DFT results

1. monoclinic O5Sn3Ti (C2/m, monoclinic): r²SCAN+rVV10 energy of formation -2.05 eV/atom
2. monoclinic AlFSe5Sn2 (P2/m, monoclinic): r²SCAN+rVV10 energy of formation -1.03 eV/atom
3. tetragonal Au2SbV (I4/mmm, tetragonal): r²SCAN+rVV10 energy of formation 0.02 eV/atom
4. orthorhombic BiMo2O7 (Cmcm, orthorhombic): r²SCAN+rVV10 energy of formation -1.95 eV/atom
5. trigonal Mg3Nb6O11 (P-3m1, trigonal): r2SCAN energy of formation -2.68 eV/atom
6. Sr2Sc2O5 (Imma): r2SCAN energy of formation -3.41 eV/atom
7. TmFePd6 (P4/mmm): r2SCAN energy of formation -0.54 eV/atom
8. orthorhombic Ba8CdMgMo2O24Ru2Sc2 (Pmm2, orthorhombic): r²SCAN+U+rVV10 energy of formation -2.79 eV/atom
9. orthorhombic Lu2O5Sr2 (Pbam, orthorhombic), without spin polarization: r2SCAN energy of formation -3.44 eV/atom
10. CsPO3 (Pnma): r²SCAN0 energy of formation -2.48 eV/atom; vs lab value: CsPO3 (P21/c): formation enthalpy = -1241 kJ/mol (298.15 K, National Bureau of Standards evaluation)
11. SrLa3SbSe4 (P4/nmm): r2SCAN energy of formation -2.10 eV/atom
12. monoclinic Mn2Sc2Se5 (Cm, monoclinic): r²SCAN+rVV10 energy of formation -1.49 eV/atom